Simulation summary

[r²SCAN+D3(BJ)] trigonal Zr3VS3Se5 (#156) (remark: doubtful: the average over energy may be far from the value at the Fermi level itself, and can even change the other way): DOS within ~0.4 eV of EF = 0.329 states/eV per atom
[PBEsol] monoclinic Yb3Ag2HgGe3 (#8) (remark: doubtful: the average over energy may be far from the value at the Fermi level itself, and can even change the other way): DOS within ~0.4 eV of EF = 4.395 states/eV per atom
[PBEsol] double perovskite La2ZnIrO6, at a pressure of 2.5 GPa: DOS within ~0.4 eV of EF = 0.529 states/eV per atom, spin polarization near the Fermi level = -28.92 %, largest on-site spin moment = 0.512 Bohr magnetons [observed: La2ZnIrO6 (monoclinic double perovskite, P21/c) at ambient pressure: ordered moment = 0.87 μB (for Ir, 1.8 K, neutron powder diffraction)]
[MS0] As2WTe3 (P-3m1), on the lattice of As2SbTe3: DOS within ~0.4 eV of EF = 0.649 states/eV per atom
[r²SCAN+rVV10] tetragonal CH4Bi2O (#113), at a pressure of 3 GPa: DOS within ~0.4 eV of EF = 0.171 states/eV per atom
[PBEsol] orthorhombic ZnWSe4 (#30): DOS within ~0.4 eV of EF = 0.426 states/eV per atom, total energy with respect to the P2/c-ordered phase = -3.363 meV per atom
[HSE06] trigonal Ge3Si2C (#156), at a pressure of 4 GPa: DOS within ~0.4 eV of EF = 0.062 states/eV per atom
[r2SCAN] orthorhombic Hf2TiO5 (#36), at a pressure of 8 GPa (remark: doubtful: the cell's symmetry or starting geometry may have kept it from a lower structure): DOS within ~0.4 eV of EF = 0.261 states/eV per atom, spin polarization near the Fermi level = 52.47 %, largest on-site spin moment = 1.131 Bohr magnetons
[PBEsol] Ga6AlN6As (R3m), at 2 GPa: DOS within ~0.4 eV of EF = 0.141 states/eV per atom
[r²SCAN-L] tetragonal PbPr2Sc2O7 (#139), at a pressure of 6 GPa: DOS within ~0.4 eV of EF = 0.658 states/eV per atom, spin polarization near the Fermi level = 99.90 %, largest on-site spin moment = 1.846 Bohr magnetons
[r2SCAN] Ti3Fe3CN5 (P3m1): DOS within ~0.4 eV of EF = 0.500 states/eV per atom, spin polarization near the Fermi level = -58.30 %, largest on-site spin moment = 3.620 Bohr magnetons
[rVV10] 2H-TaS2 (P63/mmc): DOS within ~0.4 eV of EF = 0.641 states/eV per atom, energy per atom referenced to the Fmm2 structure = -2.14 meV per atom
[r2SCAN] trigonal AlGa5N5As (#156), at a pressure of 12 GPa: DOS within ~0.4 eV of EF = 0.101 states/eV per atom
[PBEsol] tetragonal NpSi3 (#123), +2.4% (001) biaxial strain: DOS within ~0.4 eV of EF = 1.156 states/eV per atom, largest on-site spin moment = 2.561 Bohr magnetons, strain energy = 14.92 meV per atom, avg. in-plane stress (+ = tension) = 6.047 GPa
[PBEsol] orthorhombic La4In5S13 (#55): DOS within ~0.4 eV of EF = 0.164 states/eV per atom, G_Hill = 24.49 GPa, E_Hill = 65.94 GPa, VRH Poisson's ratio = 0.346, longitudinal wave velocity of the polycrystalline aggregate = 4.534 km s⁻¹, polycrystalline transverse sound velocity = 2.198 km s⁻¹
[TM] tetragonal Pt12Ag3Sn (#123), in the Ni12Ag3Sn lattice: DOS within ~0.4 eV of EF = 0.546 states/eV per atom
[optB88-vdW] Hf3TiRh4Si4 (Pm): DOS within ~0.4 eV of EF = 0.657 states/eV per atom
[optPBE-vdW] monoclinic Ru4PtNi (#6), ordered, space group Amm2: DOS within ~0.4 eV of EF = 1.182 states/eV per atom
[SOGGA11] Si8C2SnGe5 (Fmm2), +1.5% shear strain between [100] and [010]: DOS within ~0.4 eV of EF = 0.170 states/eV per atom
[PBEsol] monoclinic Fe3Mn2Pt4Au3 (#10): DOS within ~0.4 eV of EF = 0.991 states/eV per atom, spin polarization near the Fermi level = -18.33 %, largest on-site spin moment = 3.541 Bohr magnetons
[HSE06] Hf2Zr2CrN5 (Immm), spins ferromagnetic: DOS within ~0.4 eV of EF = 0.224 states/eV per atom, spin polarization near the Fermi level = -4.54 %, largest on-site spin moment = 2.926 Bohr magnetons
[TM] cubic Mo4GaTe4Se4 (#216), -0.75% (001) biaxial strain: DOS within ~0.4 eV of EF = 0.565 states/eV per atom
[optPBE-vdW] trigonal PdCo7Ge4 (#164): DOS within ~0.4 eV of EF = 1.071 states/eV per atom
[HSE06] Ca2LaAg2Al7 (R-3m): DOS within ~0.4 eV of EF = 0.310 states/eV per atom